First-principles data

1. Cs2ClBr [P4/mmm], +1.2% biaxial strain in the (001) plane: PBE+D3(BJ) calculated electronic band gap 4.60 eV
2. 2H-PbI2 [P-3m1], +3% biaxial strain in the (0001) plane: LDA (remark: without LO-TO splitting) top zone-centre optical mode 108 cm^-1; vs lab value: PbI2 (layered hexagonal, P-3m1): highest zone-centre phonon = 94.1 cm⁻¹ (film, 300 K, Raman)
3. TiZrHf2S2Se6 [Cm], -1.5% biaxial strain in the (100) plane: rev-vdW-DF2 volume per atom 22.9 Å³ per atom
4. cubic ZrCaO3 [Pm-3m], at 2.5 GPa: PET-OMat-S (machine-learned potential) volume per atom 13.9 Å³ per atom; vs lab value: ZrCaO3 (Pm-3m) at ambient pressure: volume = 12.99 Å³/atom (diffraction)
5. C11b Ni2Ta, at 10 GPa: PET-MAD-S 1.6 (machine-learned potential) volume per atom 12.3 Å³ per atom; vs lab value: Ni2Ta (I4/mmm) at ambient pressure: volume = 13.23 Å³/atom (diffraction)
6. Ru7B3 [P63mc], +1% biaxial strain in the (10-10) plane: PBEsol near-Fermi-level density of states (DOS, window half-width ≈ 0.4 eV) 0.879 states/eV per atom, strain energy per atom 3.354 meV per atom, mean biaxial stress (tension positive) 4.873 GPa
7. Ni7Si4 [P-6m2], +0.5% biaxial strain in the (0001) plane: r2SCAN near-Fermi-level density of states (DOS, window half-width ≈ 0.4 eV) 0.464 states/eV per atom
8. NbTaLi2O6 [R3], R3 order with 60% unlike pairs: LDA E − E(R3 order, 70% unlike pairs) 111.5 meV per atom